First-principles data

1. ICl (iodine(I) chloride) [P2₁/c]: BLYP (remark: it relaxed far from the starting structure) mean atomic volume 147.6 Å^3/atom [lab value: volume = 35.72 Å³/atom (diffraction)]
2. CsSnI₃ (caesium tin iodide) [Pnma]: r²SCAN (remark: it relaxed far from the starting structure) mean atomic volume 47.3 Å^3/atom [lab value: volume = 43.59 Å³/atom (300 K, diffraction)]
3. α-indium monochloride [P2₁3]: revTPSS mean atomic volume 28.1 Å^3/atom [lab value: volume = 29.56 Å³/atom (diffraction)]
4. α-caesium chloride: SCAN mean atomic volume 34.9 Å^3/atom [lab value: volume = 34.84 Å³/atom (diffraction)]
5. Heusler Ru2TiSn [Fm-3m]: revPBE mean atomic volume 15.8 Å^3/atom
6. NaB3O5 [P21/c]: PBEsol mean atomic volume 11.2 Å^3/atom [lab value: volume = 11.12 Å³/atom (diffraction)]
7. LuSi (lutetium monosilicide) [Cmcm]: PBEsol mean atomic volume 19.4 Å^3/atom
8. Heusler Mn2VGa [Fm-3m]: revPBE mean atomic volume 12.5 Å^3/atom [lab value: volume = 14.15 Å³/atom (diffraction)]
9. BaMnF₄ (barium manganese tetrafluoride) [Cmc2₁]: revPBE+D3 mean atomic volume 16.6 Å^3/atom [lab value: volume = 15.93 Å³/atom (255 K, diffraction)]
10. rhombohedral caesium germanium chloride: HSE06+D3 mean atomic volume 30.8 Å^3/atom
11. CeAl₂ (cerium dialuminide) [Fd3̄m]: r2SCAN0 mean atomic volume 22.0 Å^3/atom [lab value: volume = 21.74 Å³/atom (diffraction)]
12. higher manganese silicide Mn₁₅Si₂₆: RPBE mean atomic volume 12.2 Å^3/atom [lab value: volume = 12.18 Å³/atom (diffraction)]
13. KBaB₅O₉ [P2₁/c]: r²SCAN mean atomic volume 12.4 Å^3/atom [lab value: volume = 12.29 Å³/atom (296 K, diffraction)]
14. MnGeO₃ (manganese metagermanate) [Pbca]: vdW-DF3-opt2 mean atomic volume 12.2 Å^3/atom [lab value: volume = 12.07 Å³/atom (diffraction)]
15. rock-salt TmAs [Fm-3m]: AM05 mean atomic volume 22.6 Å^3/atom [lab value: volume = 23.28 Å³/atom (diffraction)]
16. tetragonal scheelite bismuth orthovanadate [I4₁/a]: PBE+D3 mean atomic volume 12.8 Å^3/atom [lab value: BiVO4 (Pbcn): volume = 13.51 Å³/atom (diffraction)]
17. α-calcium dihydride: rVV10 mean atomic volume 11.7 Å^3/atom [lab value: volume = 12.25 Å³/atom (150 K, diffraction)]
18. zircon-type LuVO4 [I41/amd]: revPBE mean atomic volume 13.4 Å^3/atom [lab value: volume = 12.80 Å³/atom (298 K, diffraction)]
19. orthorhombic stannous sulfide [Pnma]: PET-OMat (a learned potential that was trained on PBE), at its own relaxed structure and not DFT's mean atomic volume 25.6 Å^3/atom [lab value: volume = 24.54 Å³/atom (diffraction)]
20. InTe (indium(II) telluride) [Fm3̄m]: vdW-DF3-opt2 mean atomic volume 30.2 Å^3/atom [lab value: volume = 29.22 Å³/atom (diffraction)]
21. Pb₂(VO)₃(SeO₃)₅ [Pnma]: HSE06 mean atomic volume 15.1 Å^3/atom [lab value: volume = 14.74 Å³/atom (293 K, diffraction)]
22. zinc-blende CdSe [F-43m]: LDA mean atomic volume 27.1 Å^3/atom [lab value: CdSe (P63mc): volume = 28.05 Å³/atom (diffraction)]
23. Ca₂InNbO₆ [P2₁/c]: r²SCAN mean atomic volume 12.5 Å^3/atom [lab value: volume = 12.52 Å³/atom (diffraction)]
24. HfAu2 [I4/mmm]: PET-OMATPES (a learned potential that was trained on r2SCAN), at its own relaxed structure and not DFT's mean atomic volume 18.3 Å^3/atom